CeIr5 (P6/mmm): calculated and measured properties

Volume
- measured: 17.43 Å³/atom (diffraction)
- calculated, MACE-MPA-0 (machine-learned potential): 17.72 Å³/atom
- calculated, r²SCAN: 17.33 Å³/atom
- calculated, r2SCAN+SOC: 17.36 Å³/atom
- calculated, GGA-PBE: 17.66 Å³/atom
- calculated, GGA-PBEsol: 17.06 Å³/atom

Lattice constant c
- measured: 4.328 Å (diffraction)
- calculated, r²SCAN: 4.337 Å

Band gap
- measured: 0 eV (a metal, no gap)
- calculated, r²SCAN: 0.00 eV
- calculated, WC: 0.00 eV
- calculated, r2SCAN+SOC: 0.00 eV
- calculated, LDA: 0.00 eV
- calculated, LAK: 0.00 eV
- calculated, GGA-PBEsol: 0.00 eV
- calculated, GGA-PBE: 0.00 eV